DFT results

GaSiSe [R-3m, no. 166]; r²SCAN+rVV10; density: 4.22 g/cm³; energy above competing phases: 4 meV/atom; cohesive energy: 3.96 eV/atom
Heusler Cu2HfAl [Fm-3m, no. 225], (211) surface plane; DFT-r2SCAN; work function: 3.95 eV
DyMo6Se8 (dysprosium molybdenum selenide) [R-3, no. 148]; DFT-r2SCAN (remark: 4f moments left out); net moment: 0.00 μB/atom
AuZn15Sn16Sb32 (gold zinc tin antimonide) [P-4, no. 81], no spin; HSEsol; density: 5.86 g/cm³
BiCo2O6 (bismuth cobalt oxide) [P-31m, no. 162]; DFT-r2SCAN; elongation of the equilibrium shape: 1; flatness of the equilibrium shape: 1.52; mean surface energy of the equilibrium shape: 0.874 J/m²; formation energy of a 5 nm particle: -1.023 eV per atom; sphericity of the equilibrium shape: 0.91
NbV3O8 (niobium vanadium oxide) [Cmmm, no. 65]; r²SCAN+U; density: 4.96 g/cm³; energy above competing phases: 15 meV/atom
BaThPd2P2 [P63/mmc], (0001) surface; DFT-r2SCAN (remark: on (0001), next to Ba); barrier to splitting adsorbed H2S in r2SCAN: 0.04 eV; transition-state energy for splitting H2S in r2SCAN: -0.703 eV
Zr7SnV16O56 (zirconium tin vanadium oxide) [R-3, no. 148]; DFT-r2SCAN; net moment: 0.00 μB/atom
Ba2Ca2Bi3 intermetallic [C2/m, no. 12]; r²SCAN+rVV10; elongation of the equilibrium shape: 1.07; flatness of the equilibrium shape: 1.03; share of the equilibrium shape on its main form of face: 31 %; mean surface energy of the equilibrium shape: 0.548 J/m²; formation energy of a 5 nm particle: -0.914 eV per atom; sphericity of the equilibrium shape: 0.91
Nd8AlCr7O24 [P-1]; r²SCAN+U; bulk modulus: 193 GPa
BaTi4O6 (barium titanium oxide) [P4/mmm, no. 123]; r²SCAN+U; net moment: 0.00 μB/atom
Nb4N5 (niobium nitride) [I4/m, no. 87], interstitial Si; DFT-r2SCAN; binding energy of one added Si atom: -1.53 eV; volume that one added Si atom takes up: 2.9 Å³; change of the cell's net moment with one Si atom added: 0.00 μB
BiOS [Cmce]; DFT-r2SCAN; energy of formation: -0.83 eV/atom
Sc17AlMo3O36 [P1]; r²SCANh; computed band gap with spin-orbit coupling: 3.61 eV; density: 4.32 g/cm³; energy above competing phases: 22 meV/atom
grossite calcium dialuminate; DFT-HSE06; computed band gap: 5.82 eV
SnTa2O6 (tin tantalum oxide) [C2/c, no. 15], (100) surface plane; DFT-r2SCAN; surface energy: 0.47 J/m2
murdochite-type Ni6MnO8 [Fm-3m]; r²SCAN+U; energy of a vacancy of O in a face: 3.58 eV
CsMo3Te3 (cesium molybdenum telluride) [P63/m, no. 176], (11-20) surface plane; r²SCAN+rVV10; surface energy: 0.33 J/m2
ZnInGaO4 [Cm]; DFT-r2SCAN; energy of formation: -1.89 eV/atom
Sr3LaMn2O8 [Amm2], neutral O vacancy; DFT-r2SCAN; change of the net moment by a vacancy: 2 μB
Nb5S4 (niobium sulfide) [I4/m, no. 87]; r²SCAN+rVV10; net moment: 0.00 μB/atom
Gd2CoSi2 (gadolinium cobalt silicide) [C2/m, no. 12]; DFT-r2SCAN; largest atomic moment: 7.26 μB; magnetisation: 1.68 T; size of the spin polarisation at Fermi level: 22 %; lead of parallel spins over the best other order: -15 meV per magnetic atom
Co2RuPb3 intermetallic [Pmma, no. 51]; DFT-r2SCAN; volume: 20.4 Å³/atom
Ca3Pd4Bi8 intermetallic [Pbam, no. 55]; r²SCAN+rVV10; volume: 25.7 Å³/atom; vs experiment: volume = 25.50 Å³/atom (diffraction)